With PBEsol, we obtain for Nb<sub>2</sub>CoCu (I4/mmm, no. 139) a volume of 14.1 Å³/atom.
Calculations on Pt<sub>2</sub>AuSn<sub>4</sub> (R-3m, no. 166) with PBEsol yield an energy of formation of -0.45 eV/atom.
With HSE06, we obtain for vanadium monotelluride (VTe) (Cmcm, no. 63) (uniaxial strain ∥ [100]: +2.4%) a theoretical band gap of 0.23 eV.
Calculations on Sc<sub>4</sub>InSnC<sub>2</sub> (P-6m2, no. 187) with HSE06 yield a theoretical band gap of 0.00 eV.
With PBEsol, we obtain for SrHfO3 (P63/mmc) a mean electron mass of 0.56 m_e.
With r2SCAN, we obtain for InGa5Al2P2As6 (Fmm2) (-1.5% biaxial strain in the (001) plane) (remark: doubtful) a mean electron mass of 0.10 m_e.
Calculations on AsS<sub>2</sub> (P6<sub>3</sub>/mmc, no. 194) with HSEsol yield a theoretical band gap of 0.00 eV.
With r2SCAN, we obtain for SrCa<sub>4</sub>Bi<sub>2</sub>O<sub>2</sub> (Pmm2, no. 25) a bulk modulus of 53 GPa.
Calculations on Li2HgGeS2Se2 (Fmm2) (+1% biaxial strain in the (001) plane) with HSE06 yield a mean electron mass of 0.20 m_e.
With r2SCAN, we obtain for Ag<sub>2</sub>Sb<sub>2</sub>MnSe<sub>6</sub> (C2/m, no. 12) a density of states within about 0.4 eV of the Fermi level of 0.384 states/eV per atom, a spin polarisation near the Fermi level of 35.08 %, a shear modulus (Hill average) of 21.09 GPa, a Young's modulus (Hill average) of 55.26 GPa, a largest spin moment on one atom of 4.289 μB and a Poisson's ratio (Hill average) of 0.310.
In experiments on PtGe2 (Pnnm), the volume is 17.39 Å³/atom (diffraction). Calculations on platinum digermanide (PtGe<sub>2</sub>) (Pnnm, no. 58) with TPSS yield a volume of 17.9 Å³/atom.
With r2SCAN, we obtain for Sc<sub>3</sub>Ga<sub>2</sub>Al<sub>2</sub>N<sub>7</sub> (R3m, no. 160) a mean electron mass of 0.45 m_e.
With HSE06, we obtain for Ta<sub>5</sub>WCo<sub>4</sub> (P4/mmm, no. 123) a volume of 14.5 Å³/atom.
With AM05, we obtain for Rh<sub>2</sub>Al<sub>3</sub> (P-3m1, no. 164) an energy of formation of -0.78 eV/atom.
Calculations on Co<sub>6</sub>PtPd (Fm-3m, no. 225) with PBEsol+DMFT yield a largest lasting moment of a d shell in the paramagnet of 1.020 μB, a largest instantaneous moment of a d shell of 1.699 μB and a mass enhancement of the quasiparticles of 2.678.
Calculations on TiAgCu<sub>2</sub> (Pmm2, no. 25) (constrained to the CoAgCu<sub>2</sub> lattice) with r2SCAN (remark: doubtful) yield a density of states within about 0.2 eV of the Fermi level of 0.369 states/eV per atom.
With HSE06, we obtain for WMnSe<sub>4</sub> (C2/m, no. 12) a theoretical band gap of 0.00 eV.
With HSE06, we obtain for AlCo2 (Fd-3m) a density of states within about 0.2 eV of the Fermi level of 0.217 states/eV per atom, a spin polarisation near the Fermi level of 37.67 % and a largest spin moment on one atom of 1.852 μB.
With PBEsol, we obtain for PdAuAg<sub>2</sub> (P-3m1, no. 164) an energy of formation of 0.32 eV/atom.
With rVV10, we obtain for C28H32ZnO9 (C2) (remark: doubtful: the cell isn't fully relaxed) an energy of formation of -0.41 eV/atom.
With PET-OMAD-S (machine-learned potential), we obtain for Pb<sub>4</sub>SSe<sub>2</sub>Te (C2/m, no. 12) (biaxially strained by -0.75% in the (001) plane) an energy relative to the unstrained cell of 0.803 meV/atom and a mean in-plane stress, positive in tension of -0.585 GPa.
Calculations on bcc argon (Im-3m, no. 229) with rVV10 (remark: doubtful) yield a hole mass (harmonic mean over directions) of 2.258 m_e.
With r2SCAN, we obtain for weberite-type La<sub>3</sub>NbO<sub>7</sub> (Pnma, no. 62) (biaxially strained by -2.4% in the (100) plane) (remark: doubtful) a mean electron mass of 1.69 m_e.
Calculations on Pb<sub>4</sub>SnSe<sub>2</sub>Te<sub>3</sub> (R-3m, no. 166) (biaxially strained by +1.5% in the (0001) plane) with PBEsol yield an energy relative to the unstrained cell of 2.765 meV/atom and a mean in-plane stress, positive in tension of 0.958 GPa.